{"formula": "β-MnS", "sg": "F4̄3m, cubic", "xc": "revPBE+D3", "remark": "D3 may have made this false", "length of lattice vector a [Å]": 5.347, "lab value": "a = 5.6 Å (β, cF8)"}
{"formula": "1T-TiS₂", "sg": "P3̄m1, trigonal", "xc": "DFT (LDA)", "length of lattice vector a [Å]": 3.316, "lattice parameter c [Å]": 5.436, "lab value": "a = 3.407, c = 5.696 Å"}
{"formula": "CdCl2-type MnCl₂", "xc": "r²SCAN+rVV10", "length of lattice vector a [Å]": 3.659, "lattice parameter c [Å]": 17.454, "lab value": "a = 3.69, c = 17.52 Å (scacchite, X-ray powder diffraction)"}
{"formula": "PrB₆", "sg": "Pm3̄m, cubic", "xc": "AM05", "length of lattice vector a [Å]": 4.119, "lab value": "a = 4.13 Å (cubic, X-ray diffraction)"}
{"formula": "NaSb", "sg": "P21/c", "xc": "LAK", "length of lattice vector a [Å]": 6.898, "cell length b [Å]": 6.353, "lattice parameter c [Å]": 12.704, "unit-cell angle β [degrees]": 117.51, "lab value": "a = 6.8, b = 6.34, c = 12.48 Å (experimental cell quoted from Crystal Structures 1, on the paper's own axes)"}
{"formula": "1T-SnSe2", "sg": "P-3m1", "xc": "DFT (PBEsol)", "length of lattice vector a [Å]": 3.817, "lattice parameter c [Å]": 6.159, "lab value": "a = 3.811, c = 6.137 Å (powder X-ray diffraction)"}
{"formula": "Tl", "sg": "P6₃/mmc, hexagonal", "xc": "PBE0", "length of lattice vector a [Å]": 3.552, "lattice parameter c [Å]": 5.499, "lab value": "a = 3.456, c = 5.526 Å (α, 293 K)"}
{"formula": "B2 LaAg", "xc": "PBE+D3", "length of lattice vector a [Å]": 3.767, "lab value": "a = 3.76 Å (diffraction)"}
{"formula": "FeSiO₃", "sg": "Pbca, orthorhombic", "xc": "HSEsol", "length of lattice vector a [Å]": 5.219, "cell length b [Å]": 18.300, "lattice parameter c [Å]": 9.009, "lab value": "a = 5.237, b = 18.418, c = 9.078 Å (297 K, diffraction, on the paper's own axes)"}
{"formula": "Na₂SrGeS₄", "sg": "R3c, rhombohedral", "xc": "optB86b-vdW", "length of lattice vector a [Å]": 23.519, "lattice parameter c [Å]": 6.933, "lab value": "a = 23.543, c = 6.946 Å (296 K, diffraction)"}
{"formula": "LaNiO₂", "sg": "P4/mmm, tetragonal", "xc": "optB88-vdW", "length of lattice vector a [Å]": 3.956, "lattice parameter c [Å]": 3.371, "lab value": "a = 3.958, c = 3.363 Å (infinite-layer tetragonal, 300 K, powder XRD)"}
{"formula": "C11b MoSi₂", "xc": "r²SCAN+D3", "length of lattice vector a [Å]": 3.184, "lattice parameter c [Å]": 7.786, "lab value": "a = 3.2, c = 7.861 Å (tetragonal CaC2 type)"}
{"formula": "MoI₂", "sg": "Cmce, orthorhombic", "xc": "RPBE", "remark": "it relaxed far from the starting structure", "length of lattice vector a [Å]": 19.209, "cell length b [Å]": 13.226, "lattice parameter c [Å]": 13.225, "lab value": "a = 15.803, b = 12.562, c = 12.562 Å (diffraction, on the paper's own axes)"}
{"formula": "cubic TaC", "xc": "BEEF-vdW", "length of lattice vector a [Å]": 4.475, "lab value": "a = 4.456 Å"}
{"formula": "tetragonal KBH₄", "xc": "revTPSS", "length of lattice vector a [Å]": 4.714, "lattice parameter c [Å]": 6.619, "lab value": "a = 4.684, c = 6.571 Å (diffraction)"}
{"formula": "ZrGeO4", "sg": "I41/a", "xc": "vdW-DF3-opt2", "length of lattice vector a [Å]": 4.887, "lattice parameter c [Å]": 10.598, "lab value": "a = 4.871, c = 10.57 Å (scheelite)"}